GaYSc3N5 (R3m) by r2SCANh => calculated band gap 1.3 eV
ZrAl2CaO6 (R32), P = 4.5 GPa by WC => calculated band gap 3.8 eV
Sn2SSe (Pmm2) by LDA+SOC (remark: doubtful: so small a gap may close between the k-points) => calculated band gap 0.0 eV
tin ditelluride (SnTe2) (Fd-3m) by PBE+D3 => calculated band gap 0.0 eV
AlAgSSe (Cc) by SCAN => calculated band gap 1.9 eV
boron antimonide (BSb), sheet, +2.4% equibiaxial in-plane strain by HSE06 => calculated band gap 0.6 eV
Li2MgMn3O8 (R-3m), +1.2% uniaxial strain along [0001] by r²SCAN => calculated band gap 2.0 eV
MgTiO3 (P4mm) by vdW-DF-C09 => calculated band gap 2.7 eV [measured: MgTiO3 (geikielite, R-3): band gap = 3.7 eV]
InGaSTe (Pmn21), +1.5% uniaxial strain along [100] by RPBE (remark: doubtful) => calculated band gap 0.7 eV
2H-WSSe by HSE06@PBE => calculated band gap 1.2 eV [measured: WSSe (P3m1): optical gap = 1.9 eV (film, 1 layer, 0 K, photoluminescence)]
FeTeSe (Pmn21), (001) in-plane biaxial strain of +2% by HSE06 => calculated band gap 1.4 eV
Ni2PdPtSi2Ge2 (Pm) by r²SCAN => calculated band gap 0.0 eV
WSTe (R3m) by GW (G₀W₀@PBE) => calculated band gap 0.8 eV
Ga2AlYN4 (I-4), +1.6% uniaxial strain parallel to [001] by PBEsol => calculated band gap 2.0 eV
YInAl2N4 (Pmmm), at 2.5 GPa by HSE06@PBE => calculated band gap 2.2 eV
fcc calcium (Fm-3m) by SCAN => calculated band gap 0.0 eV [measured: band gap = 0 eV (fcc, a metal, no gap)]
PtHfS2Se2, sheet by PBE0@PBE => calculated band gap 1.9 eV
Ge3Si5 (Amm2), (001) in-plane biaxial strain of +3% by PBEsol => calculated band gap 0.0 eV
lithium arsenide (Li3As) (P63/mmc), at the lattice parameters of Li3Sb by PBE => calculated band gap 0.9 eV
LiC (Immm), +2% biaxial strain in the (010) plane by PBEsol => calculated band gap 3.2 eV
NbSrO3 (Pm-3m), P = 20 GPa by PBEsol => calculated band gap 0.0 eV
AlGaO3 (R3) by GW (G₀W₀@PBEsol) => calculated band gap 6.2 eV [measured: AlGaO3 (alloy, R-3c): band gap = 6.45 eV (film, XPS energy-loss onset)]
Sc2GaN3 (I4/mmm) by PBE => calculated band gap 0.5 eV
GaScYN3 (Imm2) by PBE => calculated band gap 1.0 eV